{"formula": "rhombohedral Ga₂Hf₅C₃", "sg": "R-3m", "xc": "MACE-MPA-0 (machine-learned potential)", "remark": "without LO-TO splitting", "highest zone-center phonon frequency [cm-1]": 558}
{"formula": "hexagonal CdCsSb", "sg": "P6₃mc", "xc": "MACE-MPA-0 (machine-learned potential)", "lowest optical phonon at the zone centre (negative if imaginary) [cm⁻¹]": 11.18}
{"formula": "tetragonal Cu₆IrNi", "sg": "P4/mmm", "xc": "MS-B86bl", "remark": "doubtful: it includes the strain energy of another functional's geometry", "formation energy [eV/atom]": 0.09}
{"formula": "monoclinic Sn₃Li₂GeTe₆", "sg": "C2/m", "xc": "vdW-DF-cx", "remark": "doubtful: it includes the strain energy of another functional's geometry", "formation energy [eV/atom]": -0.44}
{"formula": "rock-salt SnSe", "sg": "Fm-3m", "xc": "RPA@r2SCAN", "remark": "doubtful: it includes the strain energy of another functional's geometry", "energy relative to the I4/mmm structure [meV/atom]": -27.37}
{"formula": "monoclinic Mn₂FeS₄", "sg": "C2/m", "xc": "SevenNet-l3i5 (machine-learned potential)", "volume [Å³/atom]": 13.2}
{"formula": "orthorhombic PtCe", "sg": "Cmcm", "xc": "DFT (LDA)", "net magnetic moment [μB/atom]": 0.20}
{"formula": "Mo2Si", "sg": "P-31m", "xc": "DFT-PBEsol", "volume [Å³/atom]": 17.3}
{"formula": "Ni5TlP", "sg": "P4/mmm", "xc": "DFT (r2SCAN)", "density of states within about 0.2 eV of the Fermi level [states/eV per atom]": 0.234, "shear modulus (Hill average) [GPa]": 73.72, "Young's modulus (Hill average) [GPa]": 194.9, "elastic constant C11 [GPa]": 269.1, "elastic constant C12 [GPa]": 162.7, "elastic constant C13 [GPa]": 126.0}
{"formula": "NbCrN", "sg": "P4/nmm", "case": "-0.5% uniaxial strain along [110]", "xc": "DFT (r2SCAN)", "mean transverse strain [%]": 0.096}
{"formula": "monoclinic VNbO₅", "sg": "Cc", "case": "under uniaxial strain of +3% in the [010] direction", "xc": "LAK", "calculated band gap [eV]": 2.50}
{"formula": "cubic FeMnRb₂C₆N₆", "sg": "Fm-3m", "case": "using the Cs₂MnFeC₆N₆ cell parameters", "xc": "hybrid DFT (HSE06)", "remark": "doubtful: a control may not isolate what it is meant to, or may not be quite as described", "calculated band gap [eV]": 1.96}
{"formula": "tetragonal CoAu₂Nb", "sg": "P4/mmm", "case": "using the NbIr₂Co cell parameters", "xc": "DFT-PBEsol", "calculated band gap [eV]": 0.00}
{"formula": "rhombohedral CuAg₃F₈", "sg": "R-3m", "xc": "N12", "volume [Å³/atom]": 12.5}
{"formula": "orthorhombic HfTa₃O₈", "sg": "Pmmm", "xc": "DFT-PBEsol", "remark": "doubtful: the cell isn't fully relaxed", "volume [Å³/atom]": 10.3}
{"formula": "Ca2CdSn", "sg": "Fm-3m", "xc": "PET-MAD-S 1.6 (machine-learned potential)", "volume [Å³/atom]": 27.6}
{"formula": "trigonal Zn₂PtSc₃", "sg": "P-3m1", "xc": "DFT (r2SCAN)", "lattice constant a [Å]": 4.677, "lattice constant c [Å]": 5.738, "density [g/cm³]": 7.040, "mean distance to the nearest neighbour [Å]": 2.838}
{"formula": "orthorhombic PdHf₄", "sg": "Fmmm", "case": "using the Ta₄Pd cell parameters", "xc": "DFT (r2SCAN)", "calculated band gap [eV]": 0.00}
{"formula": "KTl3I4", "sg": "Cmmm", "xc": "DFT (LDA)", "remark": "doubtful", "mean electron effective mass [m_e]": 0.27}
{"formula": "rhombohedral SmKSe₂", "sg": "R-3m", "xc": "PBEsol+SOC", "density of states within about 0.2 eV of the Fermi level [states/eV per atom]": 2.064, "largest spin moment on one atom [μB]": 5.154, "largest orbital moment on one atom, in size [μB]": 1.986}
{"formula": "tetragonal Al₄Pd₅Mg", "sg": "P4/mmm", "xc": "DFT (LDA)", "density of states within about 0.2 eV of the Fermi level [states/eV per atom]": 0.334}
{"formula": "cubic Ni₂Si", "sg": "Fm-3m", "xc": "PET-OMat-S (machine-learned potential)", "formation energy [eV/atom]": -0.40, "measured": "Ni2Si (anti-PbCl2 type, low-temperature form, Pnma): formation enthalpy = -132 kJ/mol (298 K)"}
{"formula": "rhombohedral Al₂GaB₂As₅", "sg": "R3m", "xc": "MGGAC", "median energy of the optical transitions [eV]": 5.520}
{"formula": "monoclinic AgPd₂Ca₂", "sg": "C2/c", "xc": "MACE-MPA-0 (machine-learned potential)", "shear modulus (Hill average) [GPa]": 21.98, "Young's modulus (Hill average) [GPa]": 57.98, "Poisson's ratio (Hill average)": 0.319, "longitudinal speed of sound in a polycrystal [km/s]": 3.743, "transverse speed of sound in a polycrystal [km/s]": 1.930, "elastic Debye temperature [K]": 227.7}
{"formula": "monoclinic Cu₂Ca₄S₅O", "sg": "C2/m", "xc": "DFT-PBEsol", "volume [Å³/atom]": 18.8}
{"formula": "delafossite GaCuO2", "sg": "R-3m", "xc": "DFT (r2SCAN)", "volume [Å³/atom]": 10.9, "measured": "volume = 11.32 Å³/atom (diffraction)"}
{"formula": "rhombohedral AgPd₂RhMg₄", "sg": "R-3m", "case": "(0001) plane strained biaxially by +2%", "xc": "DFT-PBEsol", "density of states within about 0.2 eV of the Fermi level [states/eV per atom]": 0.429, "energy relative to the unstrained cell [meV/atom]": 8.135, "mean in-plane stress, positive in tension [GPa]": 4.048}
{"formula": "monoclinic PtVS₂Se₂", "sg": "Pm", "case": "using the TaPtS₂Se₂ cell parameters", "xc": "vdW-DF-cx", "density of states within about 0.2 eV of the Fermi level [states/eV per atom]": 0.401, "spin polarisation near the Fermi level [%]": 72.65, "largest spin moment on one atom [μB]": 1.083}
{"formula": "monoclinic Hf₂GeSiO₈", "sg": "P2/m", "xc": "MACE-MPA-0 (machine-learned potential)", "bulk modulus [GPa]": 209}
{"formula": "tetragonal AlNaGeSe₄", "sg": "I-4", "xc": "hybrid DFT (HSE06)", "volume [Å³/atom]": 27.4}
{"formula": "orthorhombic Al₂Fe₃Mn", "sg": "Cmmm", "case": "at 2 GPa", "xc": "vdW-DF2", "density of states within about 0.2 eV of the Fermi level [states/eV per atom]": 0.980, "spin polarisation near the Fermi level [%]": 39.68, "largest spin moment on one atom [μB]": 1.466}
{"formula": "tetragonal MgRb₂H₄", "sg": "I4/mmm", "xc": "TASK", "calculated band gap [eV]": 5.76}